DFT results

Sn8Mg in I4/mmm, in the MgIn8 lattice by r2SCAN meta-GGA => wavenumber of the lowest-lying optical phonon at the Brillouin zone centre (negative if imaginary) -26.31 cm⁻¹
TiAlSiN in P63mc by r2SCAN meta-GGA => electronic DOS in a window of about ±0.2 eV centered on the Fermi energy 0.564 states/eV per atom
Zn4Au2PtRh5 in I4/mmm by r2SCAN meta-GGA => enthalpy of formation -0.23 eV per atom
ordered NaBeSb0.5As0.5 in P-6m2, 1:1 superlattice by DFT-LDA => cell volume per atom 19.8 Å3/atom
CoBa3O6 in C2/m, in the Ba3IrO6 lattice by optPBE-vdW => net magnetization 0.30 μ_B/atom
Sc2SiGeO7 in Cm, -2.25% biaxial (001) strain at constant perpendicular cell length by DFT (PBEsol) (remark: without LO-TO splitting) => top zone-centre optical mode 1090 cm⁻¹
Pd8Mo3Nb in C2/m by DFT (PBEsol) => wavenumber of the lowest-lying optical phonon at the Brillouin zone centre (negative if imaginary) 93.70 cm⁻¹
CuSrSi in P63/mmc by DFT (PBEsol) (remark: without LO-TO splitting) => top zone-centre optical mode 313 cm⁻¹
AlCa3 in Pm-3m by PET-OMat-S (machine-learned potential) => elastic constant C44 22.31 GPa, polycrystalline Poisson's ratio ν (Hill average) 0.312
Sn2Co in I4/mcm, +3% [110] uniaxial strain by r2SCAN meta-GGA => unit cell dimension a 6.387 Å, unit-cell parameter c 5.391 Å, ρ 8.956 g/cm³, average distance from each atom to its closest neighbor 2.722 Å, shortest Co–neighbor distance in the first coordination shell 2.695 Å, distance from Co to its farthest first-shell neighbor 2.764 Å [measured: unstrained Sn2Co (CuAl2 type, I4/mcm): a = 6.36, c = 5.45 Å (X-ray diffraction)]
Na4AuIBrCl in P2/m, -0.8% uniaxial strain along [001] by DFT (PBEsol) => ε(0) 7.7
Ga2ScN3 in Immm by r2SCANh => theoretical minimum direct energy gap 2.990 eV
SnHgCu2Se2Te2 in Fmm2 by DFT (PBEsol) => cell volume per atom 26.8 Å3/atom
MgAgF4 in P21/c by MS1 => electronic DOS in a window of about ±0.4 eV centered on the Fermi energy 0.301 states/eV per atom
La2ZnPtO6 in R-3 by DFT (PBEsol) => average electron effective mass 1.45 m_e
NbGaBa2O6 in Fm-3m, (111) biaxial strain, ε = -3% by HISS => theoretical minimum direct energy gap 5.551 eV
GeBi2Te4 in R-3m by rVV10 (remark: without LO-TO splitting) => top zone-centre optical mode 140 cm⁻¹ [measured: highest zone-centre phonon = 152 cm⁻¹ (single crystal, 300 K, Raman scattering)]
B2 AlNi, +2% [110] uniaxial strain by DFT-LDA => wavenumber of the lowest-lying optical phonon at the Brillouin zone centre (negative if imaginary) 288.4 cm⁻¹
ordered HgS0.2Se0.6Te0.2 in Imm2 by Stillinger-Weber (force field) => wavenumber of the lowest-lying optical phonon at the Brillouin zone centre (negative if imaginary) 33.74 cm⁻¹
Al2IrY in Cmcm by r2SCAN meta-GGA (remark: without LO-TO splitting) => top zone-centre optical mode 357 cm⁻¹
ordered Hf0.5Zr0.5O2 in P21/m by r2SCAN meta-GGA => enthalpy of formation -3.84 eV per atom
Mg2Cu3In in Cmmm by HSE06 hybrid DFT => enthalpy of formation -0.11 eV per atom
InYO3 in Pnma, (001) biaxial strain, ε = +1.5% by DSH+SOC => theoretical band gap E_g 5.27 eV [measured: unstrained InYO3 (P63cm): band gap = 3.8 eV (powder, diffuse reflectance edge)]
FeNb5 in P4/mmm, +1.6% biaxial (001) strain at constant perpendicular cell length by PBEsol+SOC => net magnetization 0.10 μ_B/atom